Computed values

Compound & Symmetry & Case & measured & Functional & Remark & Result \\
\hline
Sn4CuAu3 & P2/m, no. 10 & - & - & PBE & - & formation energy per atom -0.1 eV atom⁻¹ \\
Sn2SSe & R-3m, no. 166 & - & - & TASK & doubtful: the gap is so narrow that the bands may be crossed or inverted & calculated smallest direct gap 0.042 eV \\
Ni2CoRuSi8 & R3m, no. 160 & under +2.25% shear between [1-100] and [0001] & - & PBE & - & calculated E_g 0.0 eV \\
NiCo2Ru & P3m1, no. 156 & - & - & MACE-MPA-0 (machine-learned potential) & - & formation energy per atom 0.1 eV atom⁻¹ \\
Sn2SiGeO8 & Pmmn & - & - & MACE-MPA-0 (machine-learned potential) & - & formation energy per atom -2.0 eV atom⁻¹ \\
PtZrS4 & P2/m, no. 10 & - & - & r2SCAN+D3(BJ) & - & cell parameter a 5.774 Å; b lattice parameter 3.615 Å; lattice parameter c 5.919 Å; mass density 5.577 g/cm^3; ⟨d_NN⟩ 2.446 Å; angle between the a and c axes of the conventional cell 92.19 deg \\
γ-CuTi-type AgTi & - & - & formation enthalpy -0.01658 eV/atom (powder, direct synthesis calorimetry) & r²SCAN & doubtful: it includes the strain energy of another functional's geometry & formation energy per atom 0.0 eV atom⁻¹ \\
PdGd & Cmcm, no. 63 & -1% uniaxial strain parallel to [010] & - & PBEsol & - & density of electronic states g(E) within roughly 0.2 eV on either side of the Fermi level 0.750 states/eV per atom; ⟨v_F⟩ 4.330 10⁵ m/s; spin polarization ratio near the Fermi energy -12.36 %; largest local magnetic moment (spin contribution) 6.837 μB; E_strained − E_unstrained 0.544 meV per atom; axial stress under uniaxial loading (tensile positive) -0.737 GPa \\
2H-WSe2 & P63/mmc, no. 194 & (0001)-plane biaxial strain: -1.2% & - & r2SCAN+D3(BJ)-ATM & - & E_strained − E_unstrained 4.569 meV per atom; average in-plane normal stress (+ tensile, − compressive) -2.987 GPa \\
HfMnCo & Imma & - & - & WC & not the ground state & density of electronic states g(E) within roughly 0.2 eV on either side of the Fermi level 1.098 states/eV per atom; spin polarization ratio near the Fermi energy -3.80 %; largest local magnetic moment (spin contribution) 0.996 μB \\
GaAlSc2O6 & R3, no. 146 & - & - & PBE & doubtful: it includes the strain energy of another functional's geometry & formation energy per atom -2.9 eV atom⁻¹ \\
VO2 & I41/amd, no. 141 & - & VO2 (P21/c): volume 9.84 Å³/atom (diffraction) & PBE & - & atomic volume 11 A^3/atom \\
Sr2RbAsI2 & P-6m2, no. 187 & - & - & GW (G0W0@LDA) & - & calculated smallest direct gap 1.349 eV \\
Ag3NaS2 & Ibam & - & - & PBEsol & - & reciprocal of the direction-averaged inverse hole effective mass 0.418 mₑ \\
LaLi4Rb & P6/mmm, no. 191 & - & - & PBEsol & - & calculated E_g 0.0 eV \\
Zr2GeSiO8 & I-4, no. 82 & - & - & LDA & - & electron effective mass m* 1.45 mₑ \\
fluorite-type CoSi2 & - & (001)-plane biaxial strain: -3% & unstrained CoSi2 (cubic, Fm-3m): density 4.94 g/cm³ (theoretical density) & PBEsol & - & mass density 5.169 g/cm^3; ⟨d_NN⟩ 2.292 Å; distance from cobalt to the closest atom in its first coordination shell 2.292 Å; longest Co–neighbour distance in the first coordination sphere 2.292 Å; out-of-plane strain normal to (001) 4.038 % \\
InTe & - & freestanding sheet, +2% equibiaxial in-plane strain & - & LDA & - & electron effective mass m* 0.13 mₑ \\
Mo4ZrHfN6 & R3, no. 146 & (0001)-plane biaxial strain: +0.8% & - & PBE & - & atomic volume 11 A^3/atom \\
anatase TiO2 & I41/amd, no. 141 & - & smallest direct gap 3.98 eV (anatase, experiment quoted from earlier work) & GW (G0W0@PBEsol) & - & calculated smallest direct gap 3.958 eV \\
GaInO3 & R3c, no. 161 & (11-20)-plane biaxial strain: +3% & - & PW91 & - & electron effective mass m* 0.14 mₑ \\
Mo2WS6 & Cm, no. 8 & -1.5% uniaxial strain parallel to [010] & - & LDA & - & calculated E_g 0.7 eV \\
SnHfSiO6 & P2221 & P2221 order with 100% unlike pairs & - & revPBE & - & atomic volume 21 A^3/atom \\
AlLaH6 & R-3m, no. 166 & (0001)-plane biaxial strain: +1% & - & rSCAN & - & atomic volume 10 A^3/atom \\
Mo2WTa & P2/m, no. 10 & - & - & PBE & - & cell parameter a 2.786 Å; b lattice parameter 4.505 Å; lattice parameter c 5.315 Å; mass density 14.07 g/cm^3; ⟨d_NN⟩ 2.761 Å; angle between the a and c axes of the conventional cell 99.97 deg \\
PdZrSe4 & P2/m, no. 10 & - & - & r2SCAN+rVV10 & - & calculated E_g 0.0 eV \\
Al2InSc3N6 & Cm, no. 8 & (001)-plane biaxial strain: +1.5% & - & r2SCAN+D3(BJ) & - & relative permittivity ε_r (electronic contribution, averaged over directions) 7.563; isotropically averaged refractive index n(λ → ∞) 2.750 \\
AuAgBr2 & P3m1, no. 156 & pressurized to 1.5 GPa & - & LDA & - & calculated E_g 0.0 eV \\
GaInN2 & P4/mmm, no. 123 & pressurized to 5 GPa & - & PBEsol & - & atomic volume 11 A^3/atom \\
Ni2SrP2 & Immm, no. 71 & - & - & PBE & - & formation energy per atom -0.8 eV atom⁻¹ \\
TaNbTiN3 & P-6m2 & +2% uniaxial strain along [11-20], other dimensions held & - & PBE & - & density of electronic states g(E) within roughly 0.4 eV on either side of the Fermi level 0.374 states/eV per atom; E_strained − E_unstrained 7.055 meV per atom; axial stress under uniaxial loading (tensile positive) 10.78 GPa \\
Cu2NiIr & P4mm, no. 99 & - & - & SevenNet-l3i5 (machine-learned potential) & - & min. optical phonon freq. at Γ (imag. as negative) 83.49 cm⁻¹ \\